r2SCAN+rVV10 gives MoO3 (Cm) a formation energy of -2.03 eV per atom. When MoO3 (Pnma) is measured, the formation enthalpy is -176.5 kcal/mol (291 K).
PBE predicts that TiTa2Ru3 (P-3m1) has a formation energy of -0.45 eV per atom.
PBE gives NbMn2As (Fm-3m, cubic) a formation energy of -0.08 eV per atom.
r2SCAN gives CeIrGa (P-62m) a formation energy of -0.90 eV per atom.
rev-vdW-DF2 predicts that InSbSe3 (R3m) has a formation energy of -0.34 eV per atom.
r2SCAN gives Mn2RhGa (Pmmn, orthorhombic) a formation energy of -0.39 eV per atom.
r2SCAN predicts that Li2MoO4 (I4/mmm, tetragonal) has a formation energy of -2.16 eV per atom. In the lab, Li2MoO4 (R-3) shows a formation enthalpy of -1520 kJ/mol (298.15 K, National Bureau of Standards evaluation of thermochemical measurements).
r2SCAN gives Cs2CoCl4 (Pnma, orthorhombic) a formation energy of -1.81 eV per atom.